DFT results

formula  space group  case  method  remark  result  measured
GeIrMg  #129  (100)-oriented surface, d_slab = 12.2 Å  BLYP  -  electronic DOS in a window of about ±0.2 eV centered on the Fermi energy 0.511 states/eV per atom  -
FeTa3W2  #123  Vac_Fe×, simulation box of 24 atoms  r2SCAN+rVV10  -  electronic DOS in a window of about ±0.4 eV centered on the Fermi energy 0.683 states/eV per atom; spin polarisation in the vicinity of the Fermi level 7.69 %; net μ_spin per cell 1.623 μ_B; highest spin moment of any atom 1.761 μ_B  -
Cu2ZnSnO4  C2/m  neutral Sn vacancy, 32-atom cell  r2SCAN  doubtful  net μ_spin per cell 4 μ_B  -
Co4Ti5W  #123  (110)-oriented surface, d_slab = 4.3 Å  HISS  -  work function 4.25 eV  -
Zr8AlIn3  Imm2  -  r2SCAN+SOC  doubtful: it includes the strain energy of another functional's geometry  Zr2In–Zr2Al mixing energy (P63/mmc endmembers as reference) 3.223 meV per atom  -
As2MgPd7Sb2  #12  -  PBEsol  doubtful: it relaxed to a cell whose proportions differ from the given one's by over 8%  electronic DOS in a window of about ±0.4 eV centered on the Fermi energy 0.440 states/eV per atom; arithmetic mean of the Voigt and Reuss shear moduli 34.67 GPa; Hill Young's modulus E_H 94.47 GPa; C11 151.2 GPa; C12 107.8 GPa; C13 82.68 GPa  -
H2S2SeTh2  #166  2D form, 2-layer slab  HSEsol  -  electron affinity χ 4.31 eV  -
Mg4HgPbSe4Te2  Cm  -  PBEsol  -  formation energy -0.79 eV per atom  -
Al4GeSiO10  Amm2  neutral H interstitial, 48-atom cell, from the pure elements  optB88-vdW  doubtful: it includes the strain energy of another functional's geometry  ΔE_f 2.39 eV  -
Ta4Nb5  I4/mmm  (100) surface, 14.7 Å film  HSE06  doubtful: it includes the strain energy of another functional's geometry  surface energy γ 2.46 J m⁻²  -
Ir2P2Y  #129  (100)-oriented surface, d_slab = 8.2 Å  HISS  -  computed electronic band gap 0.00 eV  -
CaCuBi  F-43m  (110) surface, 7.0 Å film  optB88-vdW  -  ionisation energy 4.04 eV  -
Ag2Co2Cu  #12  (001)-oriented surface, d_slab = 11.0 Å  PBEsol  -  surface energy γ 1.49 J m⁻²  -
GaAlTe2  P-6m2  Zn substituting for Ga, 1 in 8  MN15  -  computed energy gap between occupied and unoccupied states 0.000 eV  -
lanthanum scandate (LaScO3)  #161  -  r2SCAN  -  computed electronic band gap 4.71 eV  LaScO3 (Pnma): band gap 6.0 eV (onset of optical conductivity)
Y6CSe5  C2/m  -  PBEsol  -  frequency of the lowest Γ-point optical mode (negative values denote imaginary frequencies) 84.92 cm^-1  -
AgAlZr  #189  (10-10)-oriented surface, d_slab = 5.9 Å  PBEsol  -  surface energy γ 1.99 J m⁻²  -
Sc4As3S  Cmmm  In substituting for Sc (next to 4 As and 2 S), 1 in 16  PBEsol  -  electronic DOS in a window of about ±0.4 eV centered on the Fermi energy 0.291 states/eV per atom  -
CuNiSn2  #164  Pb_Sn, substituted fraction x = 1/18  r2SCAN  -  electronic DOS in a window of about ±0.4 eV centered on the Fermi energy 0.395 states/eV per atom  -
Ru2Ir2Co  Immm  -  r2SCAN  -  electronic DOS in a window of about ±0.4 eV centered on the Fermi energy 0.978 states/eV per atom; spin polarisation in the vicinity of the Fermi level -8.99 %; highest spin moment of any atom 1.565 μ_B  -
CsRb3RhO4  Cm  -  HSE06  -  net magnetic moment μ 0.33 Bohr magnetons per atom  -
triclinic IrTe2  P-1  Sb substituting for Te (site 3 of 5), 1 in 30  r2SCAN+SOC  -  electronic DOS in a window of about ±0.4 eV centered on the Fermi energy 0.397 states/eV per atom  -
ZrTiTe4  P2/m  -  r2SCAN+D3(BJ)  -  electronic DOS in a window of about ±0.4 eV centered on the Fermi energy 0.389 states/eV per atom  -
AuCuInY  -  (110) surface slab, film thickness ~10 Å  PBEsol  -  work function 3.80 eV  -
Al2Ga3N2P3  #119  N_P× (next to 4 Al), simulation box of 50 atoms  MS-B86bl  -  computed largest energy gap near the Fermi level 0.207 eV; computed energy gap between occupied and unoccupied states 0.207 eV  -
SnPd7Te8  P2/m  middle pair  HSE06  -  electronic DOS in a window of about ±0.4 eV centered on the Fermi energy 0.443 states/eV per atom  -
CdZn4SeTe4  Imm2  -  PET-OMat-S (machine-learned potential)  -  arithmetic mean of the Voigt and Reuss shear moduli 19.99 GPa; Hill Young's modulus E_H 51.85 GPa; ν_H 0.297; v_L (polycrystal) 3.575 km/s; shear sound speed (polycrystalline) 1.922 km/s; Debye temperature Θ_D from the average sound velocity 206.6 K  -
AgAl4CuNiPt  #25  -  r2SCAN  -  cell length a 3.823 angstrom; b-axis lattice constant 3.859 angstrom; unit-cell edge length c 7.653 angstrom; density ρ 7.841 g/cm^3; average nearest-neighbor distance ⟨d_NN⟩ 2.551 angstrom; mean Pt–neighbor distance (12 nearest neighbors) 2.662 angstrom  -
Al5Rh4Ti  #123  Vac_Ti×, simulation box of 40 atoms  OFR2  -  electronic DOS in a window of about ±0.4 eV centered on the Fermi energy 0.395 states/eV per atom  -
BaIrO3  C2/c  K substituting for Ba (10-fold site), 1 in 6  r2SCAN+rVV10  -  substitution energy 3.26 eV  -
Ca2Cu3  #164  -  PET-MAD-S 1.6 (machine-learned potential)  -  cell volume per atom 23.9 Å3/atom  -
CdZn3Se2Te2  Cm  (010) surface, 8.4 Å film  MACE-MPA-0 (machine-learned potential)  -  surface energy γ 0.19 J m⁻²  -